rock-salt SnSe (Fm-3m), (001) surface, 9.0 Å film
functional: BLYP
electron affinity (EA): 3.54 eV
measured: SnSe (orthorhombic (GeS-type, Pnma)): electron affinity = 4.03 eV ((100) face, photoemission plus optical absorption)

2H-MoTe2 (P63/mmc), sheet, 1 layer
functional: r2SCAN+rVV10
energy of cleavage: 0.36 J/m2

SnSiC2 (#115)
functional: optB88-vdW
G_VRH: 126.6 GPa
VRH-averaged elastic modulus E: 300.2 GPa
highest Γ-point phonon frequency of the simulation cell: 686.9 1/cm
excess enthalpy over a mechanical mixture of F-43m SiC and F-43m SnC: 123.2 meV/atom
VRH Poisson's ratio: 0.185
longitudinal sound velocity vl (polycrystalline): 7.828 km s⁻¹

tungsten phosphide, (100) thin film, ≈11 Å thick, P → N substitution at the outermost P sites
functional: LDA
mean nearest-neighbour (NN) spacing: 2.264 Å
out-of-plane distance between the outermost atoms: 10.48 Å
nearest-neighbour distance from a substitution site to the rest of the slab: 1.927 Å

Pt5PdSi3 (#5), (100) surface plane, 12.3 Å thin film
functional: PBE
E_vac − EF: 5.16 eV

RbKBaSr5 (#38)
functional: PET-OMat-S (machine-learned potential)
G_VRH: 3.82 GPa
VRH-averaged elastic modulus E: 9.84 GPa
highest Γ-point phonon frequency of the simulation cell: 96.15 1/cm
excess enthalpy over a mechanical mixture of P-6m2 RbKBa6 and P-6m2 RbKSr6: 1.038 meV/atom
VRH Poisson's ratio: 0.287
longitudinal sound velocity vl (polycrystalline): 2.319 km s⁻¹

ScFeO3 (#155)
functional: MACE-MPA-0 (machine-learned potential)
remark: not the ground state
bulk modulus: 173 GPa

In2PSb (#156), neutral missing In atom (VIn) (next to 1 P and 3 Sb), 36-atom supercell, referenced to the pure elements
functional: PET-OMAD-S (machine-learned potential)
formation energy: 1.71 eV

sodium yttrium fluoride (#166), (11-20) surface plane, 3.8 Å thin film
functional: PBE
calculated bandgap energy: 6.48 eV

HfNbAlC (P-3m1), neutral Al vacancy, 32-atom cell
functional: PBEsol
D(E) averaged from about 0.4 eV below to about 0.4 eV above EF: 0.446 states/eV per atom

CdZnO2 (#160)
functional: LDA
average volume per atom: 13.3 A^3/atom

MgZn3O4 (#156), (11-20) surface plane, 4.9 Å thin film
functional: vdW-DF-C09
electron affinity (EA): 3.78 eV

VRuO4 (#14), (010) surface plane, 4.7 Å thin film
functional: LDA
E_surf: 1.42 J/m2

indium monosulfide, two-dimensional crystal
functional: HSEsol
calculated bandgap energy: 2.87 eV

lanthanum hexaboride (#221), (111) surface plane, 11.9 Å thin film
functional: RPBE+D3
D(E) averaged from about 0.2 eV below to about 0.2 eV above EF: 0.124 states/eV per atom

Ga4YInAl4N10 (#6)
functional: PBEsol
average volume per atom: 9.7 A^3/atom